First-principles data

Ga6P5As in C2, (100) surface, 17.6 Å film / HSE06@PBE / calculated direct gap E_g,dir: 1.698 eV
LiLaTiO4 in P4/nmm, (100) surface, 7.5 Å film / HSE06+D3(BJ)-ATM / calculated direct gap E_g,dir: 4.545 eV
alpha-LiAlO2(11-20) surface, 8.4 Å thick / HSE06@PBE / calculated direct gap E_g,dir: 5.178 eV
monoclinic In5GaSe6 in Cm, #8, free-standing 2D crystal, 1-layer / HSE06@PBE / calculated direct gap E_g,dir: 2.368 eV
cubic diamond (C), (111) surface plane, film thickness: 16.5 Å, termination: H / PBE0@PBE / calculated direct gap E_g,dir: 3.885 eV; vs observed: bulk C (Fd-3m): smallest direct gap 7.3 eV (ultraviolet reflectance with Kramers-Kronig analysis)
orthorhombic BaBiO2Cl(100) surface in Cmcm, #63, 5.8 Å thick / DFT (LDA) / calculated direct gap E_g,dir: 2.498 eV; vs observed: bulk BaBiO2Cl (Cmcm): band gap 3.71 eV (powder, UV-vis diffuse reflectance)
1T-SnSe2 in P-3m1, #164 / PBE+D3(BJ) / calculated direct gap E_g,dir: 0.837 eV; vs observed: smallest direct gap 1.62 eV (CdI2 type (C6), direct transition, optical absorption)
ZrSiO4 in I41/amd, (110) surface, 9.3 Å film / HSE06@PBE / calculated direct gap E_g,dir: 6.481 eV
In3GaS4 in Cm, sheet, 1 layer / HSE06@PBE / calculated direct gap E_g,dir: 2.780 eV
rhombohedral ordered InP0.5Sb0.5(11-20) surface in R3m, #160, 8.8 Å thick / RPBE / calculated direct gap E_g,dir: 1.082 eV
monoclinic MgCdZn4O6(010) surface in Cm, #8, 5.0 Å thick / DFT (PBE) / calculated direct gap E_g,dir: 1.832 eV
rhombohedral In2Ga2AlP5(11-20) surface in R3m, #160, 7.9 Å thick / DFT (LDA) / calculated direct gap E_g,dir: 1.581 eV
bridgmanite (MgSiO3), (001) surface plane, 9.5 Å thick / DFT (LDA) / calculated direct gap E_g,dir: 3.632 eV; vs observed: bulk MgSiO3 (enstatite, Pbca): band gap 8.8 eV (300 K, normal-incidence specular reflectance)
monoclinic BaSeS(010) surface in Cc, #9, 9.8 Å thick / HSE06@PBE / calculated direct gap E_g,dir: 2.186 eV
R8 Si / hybrid DFT (HSE06) / calculated direct gap E_g,dir: 1.554 eV; vs observed: Si (Fd-3m): smallest direct gap 3.5 eV (single crystal, approximate)
orthorhombic HfSnO4 in Cmmm, #65 / DFT (LDA) / calculated direct gap E_g,dir: 2.244 eV
rhombohedral ordered InSe0.5S0.5 in R3m, #160 / PBE+D3(BJ) / calculated direct gap E_g,dir: 0.551 eV
orthorhombic SnO in Pmn21, #31, free-standing 2D crystal, N = 2 layers / r2SCAN+D3(BJ) / calculated direct gap E_g,dir: 2.679 eV; vs observed: bulk SnO (P4/nmm): smallest direct gap 2.27 eV
rock-salt CaTe in Fm-3m, (110) surface, 20.0 Å film / DFT (PBEsol) / calculated direct gap E_g,dir: 1.260 eV
rock-salt YbS(001) surface, 14.1 Å thick / DFT (r2SCAN) (remark: 4f levels left out) / calculated direct gap E_g,dir: 2.600 eV
hexagonal PbBr2 in P63mc, #186 / LDA (VWN) / calculated direct gap E_g,dir: 2.314 eV; vs observed: PbBr2 (Pnma): optical gap 3.97 eV (8 K, polarized reflectance)
rock-salt SnSe(110) surface in Fm-3m, #225, 4.2 Å thick / DFT (PBE) / calculated direct gap E_g,dir: 1.432 eV; vs observed: bulk SnSe (orthorhombic layered Pmcn, Pnma): smallest direct gap 1.05 eV (300 K, polarised white-light reflection/transmission)
rhombohedral ScCdInO4(11-20) surface in R3m, #160, 6.8 Å thick / PBE0 / calculated direct gap E_g,dir: 3.936 eV
GaAlSb2 in P3m1, (11-20) surface, 11.0 Å film / PBE0@PBE / calculated direct gap E_g,dir: 2.160 eV
rhombohedral InAlPSb(11-20) surface in R3m, #160, 6.4 Å thick / r2SCAN+D3(BJ) / calculated direct gap E_g,dir: 0.756 eV
zinc-blende Si0.5Ge0.5(110) surface, film thickness: 5.9 Å, termination: H / DFT (LDA) / calculated direct gap E_g,dir: 1.420 eV
LaZnSbO, (100) slab, around 8 Å in thickness, indices relative to the ordered structure's axes, outermost Sb exchanged for As / hybrid DFT (HSE06) / calculated direct gap E_g,dir: 1.463 eV
rhombohedral GaAlO3(0001) surface in R-3, #148, 8.8 Å thick / PBE+D3(BJ) / calculated direct gap E_g,dir: 3.526 eV; vs observed: GaAlO3 (alloy, R-3c): band gap 6.45 eV (film, XPS energy-loss onset)
rutile SnO2(100) surface in P42/mnm, #136, 12.0 Å thick / PBE+D3(BJ) / calculated direct gap E_g,dir: 1.323 eV; vs observed: bulk SnO2 (tetragonal, P42/mnm): band gap 3.6 eV
rhombohedral ordered ZnS0.6Se0.4 in R3m, #160 / DFT (PBE) / calculated direct gap E_g,dir: 1.347 eV
hexagonal InTe in P63/mmc, #194, free-standing 2D crystal, 1-layer / HSE06@PBE / calculated direct gap E_g,dir: 2.266 eV; vs observed: InTe (P63/mmc): band gap 1.8 eV (film, 2 layers, scanning tunnelling spectroscopy)
zinc-blende MgSe(110) surface in F-43m, #216, 12.6 Å thick / DFT (r2SCAN) / calculated direct gap E_g,dir: 3.413 eV; vs observed: bulk MgSe (zinc blende, F-43m): band gap 4.05 eV (300 K)